AlInPAs [P3m1, no. 156], (11-20)-oriented surface, 4.1 Å thick film by HSE06 → calculated smallest direct gap 2.825 eV
monoclinic AlGaO₃ [C2/m, no. 12], (110)-oriented surface, 8.7 Å thick film by PBEsol → calculated smallest direct gap 2.685 eV [observed: AlGaO3 (alloy, R-3c): band gap 6.45 eV (film, XPS energy-loss onset)]
Pb2Be2MgS5 [C2/m], (100) surface, 12.9 Å film by HSE06@PBE → calculated smallest direct gap 2.314 eV
chalcopyrite-type zinc germanium phosphide, (110)-oriented surface, 5.8 Å thick film by PBE+D3(BJ) → calculated smallest direct gap 0.475 eV [observed: bulk ZnGeP2 (chalcopyrite, I-42d): smallest direct gap 2.37 eV (300 K, A transition, pseudodirect material)]